Within LAK, HgMg4Se2Te3 (R3m) (uniaxial [11-20] strain of +1.6%) is found to have a computed lowest direct bandgap of 1.225 eV.
the calcium bismuth thallium sulfide Ca2BiTlS5 (Cmc2_1) (P = 6 GPa) was studied in HSE06, where its computed lowest direct bandgap equals 1.601 eV.
Ca2GeS4 (P2_1/m) (keeping the Sr2GeS4 lattice) was studied in r2SCAN, where its computed lowest direct bandgap equals 2.615 eV.
Within DD-RSH-CAM, Rb2ZnPo2 (Ibam) is found to have a computed lowest direct bandgap of 2.323 eV.
C4H12F4O2Se2Pb2 (P-1) (P = 4.5 GPa) was studied in r2SCAN+rVV10, where its computed lowest direct bandgap equals 4.211 eV.
CdPb4S4Se (R3m) (+0.75% uniaxial strain along [11-20]) was studied in PBEsol, where its computed lowest direct bandgap equals 0.352 eV.
Cu2CdSiS2Se2 (Fmm2) was studied in PBEsol, where its computed lowest direct bandgap equals 0.732 eV.
Within HSE06+D3, C9H10N2 (P21) is found to have a computed lowest direct bandgap of 5.220 eV and a hole conductivity effective mass (directional harmonic mean) of 3.073 m_0.
Within sX-LDA, AlAsSiS (P3m1) is found to have a computed lowest direct bandgap of 2.220 eV.
A 2D sheet of tin molybdenum sulfide SnMoS4 (biaxially strained in plane by +1.6%) was studied in LDA, where its computed lowest direct bandgap equals 0.400 eV.
Within HISS, La4Y2C3Se3 (C2/m) is found to have a computed lowest direct bandgap of 0.695 eV.
Within PBEsol+D3(BJ), selenium monosulfide (SeS) (P1) (+3% biaxial strain parallel to (001)) is found to have a computed lowest direct bandgap of 2.028 eV.
Within DD-r2SCANH, AsOF (Cc) (+2% biaxial strain in the (100) plane) is found to have a computed lowest direct bandgap of 7.606 eV.
Within B1WC, ordered Cd0.6Hg0.4S (Imm2) (+1.5% biaxial strain parallel to (001)) is found to have a computed lowest direct bandgap of 1.100 eV.
K4Na2SbBi (P-6m2) (uniaxial [1-100] strain of -3.6%) was studied in GW (G₀W₀@HSE06), where its computed lowest direct bandgap equals 0.847 eV.
C6H2Ga2Cl2O4 (P-1) was studied in HSE06+D3, where its computed lowest direct bandgap equals 2.381 eV.
Experiment gives unstrained GeS0.5Se0.5 (alloy, Pnma) a smallest direct gap of 1.38 eV (polarised absorption and photoreflectance). Within LDA, ordered GeS0.5Se0.5 (Pmn2_1) (+1.6% equibiaxial strain in (010), other strain components zero) (remark: doubtful: it relaxed to a cell whose proportions differ from the given one's by over 8%) is found to have a computed lowest direct bandgap of 1.010 eV.
HgO (P3221) (-0.75% biaxial strain in the (10-10) plane) was studied in DSH, where its computed lowest direct bandgap equals 3.349 eV.
Within HLE16, C2H6N10O2 (P-1) is found to have a computed lowest direct bandgap of 3.623 eV.
Within r2SCAN+rVV10, CH2ClI (Pna2_1) (remark: doubtful: it relaxed to a cell whose proportions differ from the given one's by over 8%) is found to have a computed lowest direct bandgap of 3.837 eV.
Within PBEsol+D3, PS3F (Pc) (+3.6% biaxial strain parallel to (100)) is found to have a computed lowest direct bandgap of 2.249 eV.
PbClI (C2/m) was studied in DD-PBE0, where its computed lowest direct bandgap equals 3.775 eV.
Within r2SCANh, RbLiGeF6 (P312) is found to have a computed lowest direct bandgap of 8.357 eV.
Ti2Fe2Rh2AlGa (P-4m2) was studied in HSEsol, where its computed lowest direct bandgap equals 1.046 eV.
C7H9N (Fdd2) (P = 0.5 GPa) was studied in HSE06+D3, where its computed lowest direct bandgap equals 5.317 eV.
CaZrSiGeO7 (P1) was studied in GLLB-SC, where its computed lowest direct bandgap equals 8.064 eV.
Within rVV10, C2N2S3 (Pnma) is found to have a computed lowest direct bandgap of 2.294 eV.
As measured, unstrained SiC (3C, F-43m) has a smallest direct gap of 6.0 eV (298 K). 21H-carborundum (+2% biaxial strain parallel to (0001)) was studied in TM, where its computed lowest direct bandgap equals 2.618 eV.
C6F8O4 (P-1) (+3% axial strain along [100] at fixed cross-section) was studied in r2SCAN+D3(BJ), where its computed lowest direct bandgap equals 3.480 eV.
Within MS-B86bl, C6H4BClF3PO2 (C2/c) is found to have a computed lowest direct bandgap of 3.437 eV.
the lutetium copper oxide LuCuO2 (R-3m) (uniaxial [1-100] strain of -1.6%) was studied in AM05, where its computed lowest direct bandgap equals 2.775 eV.
C18H10S2 (P2_1/c) was studied in LDA, where its computed lowest direct bandgap equals 2.108 eV.